DFT results

| Crystal | Space group | Case | measured | Functional | Remark | Result |
|---|---|---|---|---|---|---|
| CrBiMoSb3 | Pm | -2.4% uniaxial strain along [100] | - | PW91 | - | density of states within about 0.2 eV of the Fermi level 0.421 states/eV per atom; spin polarisation near the Fermi level -35.36 %; largest spin moment on one atom 3.523 μB |
| K2CoAlF7 | Imma | - | - | PBE+U | - | net moment 0.0 μB per atom |
| VTaO4 | Cmmm | -1% biaxial strain in the (100) plane | - | DFT-PBE | - | longest distance from V to its first shell of neighbours 2.017 Å; strain normal to the (100) plane 0.347 % |
| cubic SrHfO3 | Pm-3m | - | - | DFT (LDA) | doubtful | lowest optical phonon at the zone centre (negative if imaginary) -48.99 cm⁻¹ |
| LiIO3 | P63 | -1% biaxial strain in the (0001) plane | unstrained LiIO3 (P63): volume = 13.44 Å³/atom (diffraction) | DFT-PBE | - | volume 14 Å³ per atom |
| ordered W0.5Mo0.5O3 | P21 | +2.25% uniaxial strain along [100] | - | DFT-r2SCAN | doubtful: the cells may differ in a second way, such as a distortion that only some of them made, so their differences needn't come from the stated change | mean electron mass 0.50 electron masses |
| AsSbSeTe2 | R3m | - | - | HSE06@PBE | doubtful: the step to a band edge, which was taken from another method's bands, may not hold here | theoretical band gap 0.3 eV |
| Al3P2As | Imm2 | - | - | DFT-PBE | doubtful | mean electron mass 0.33 electron masses |
| Ga2S2Se | Imm2 | - | - | DFT-PBE | - | lowest optical phonon at the zone centre (negative if imaginary) 43.60 cm⁻¹ |
| Al2TaNbS8 | C2 | +1.5% biaxial strain in the (001) plane | - | DFT-PBEsol | - | lattice constant a 7.823 Å; lattice constant b 10.09 Å; lattice constant c 7.637 Å; density 3.221 g/cm³; mean distance to the nearest neighbour 2.269 Å; shortest distance from Nb to its first shell of neighbours 2.279 Å |
| Li2PdO2 | C2/m | - | - | MACE-MPA-0 (machine-learned potential) | - | energy relative to the Immm order 208.4 meV/atom |
| Na4PbO4 | P-1 | on the lattice of Na4SnO4 | - | DFT-PBE | - | mean electron mass 0.38 electron masses |
| MgAg2NiF7 | Imma | - | - | PBE+U | - | energy of formation -2.3 eV per atom |
| Na2MnZnBi2 | P-4m2 | - | - | DFT-PBE | - | volume 26 Å³ per atom |
| ZrVMoSi6 | P2 | +0.8% biaxial strain in the (001) plane | - | PET-MAD-S 1.6 (machine-learned potential) | - | energy relative to the unstrained cell 2.086 meV/atom; mean in-plane stress, positive in tension 2.977 GPa |
| ZrN | P63/mmc | -1% uniaxial strain along [1-100] | - | DFT-PBEsol | doubtful | mean Fermi velocity 4.648 10⁵ m/s |
| ordered Mg0.8Cd0.2O | I4/mmm | - | - | PW91 | - | hole mass (harmonic mean over directions) 0.645 m_e |
| Cd3B2Sn3C2 | P-6m2 | - | - | DFT-r2SCAN | - | theoretical band gap 0.0 eV |
| CuZn5O6 | Cm | - | - | MACE-MPA-0 (machine-learned potential) | without LO-TO splitting | top optical phonon 504 cm⁻¹ |
| Bi2Te3 | - | 2D sheet, +0.75% biaxial strain in its plane | - | DFT-r2SCAN | - | energy relative to the unstrained cell 0.871 meV/atom; mean in-plane stress, positive in tension 0.545 N/m |
| ScGa3C3 | P-6m2 | on the lattice of ScIn3C3 | - | DFT-PBEsol | without LO-TO splitting | top optical phonon 493 cm⁻¹ |
| rock-salt LiCl | Fm-3m | +1.5% biaxial strain in the (110) plane | LiCl (Fm-3m): highest zone-centre phonon = 201 cm⁻¹ (film, far-infrared transmission) | DFT-PBEsol | without LO-TO splitting | top optical phonon 203 cm⁻¹ |
| PtSSe | P-1 | P-1 order with 54% unlike pairs | - | PBE+D3(BJ) | - | density 9.068 g/cm³; mean distance to the nearest neighbour 2.434 Å; lattice constant a 6.032 Å; lattice constant b 6.052 Å; lattice constant c 7.341 Å |
| Mg5ZnO6 | C2/m | - | - | DFT-PBE | - | energy of formation -2.5 eV per atom |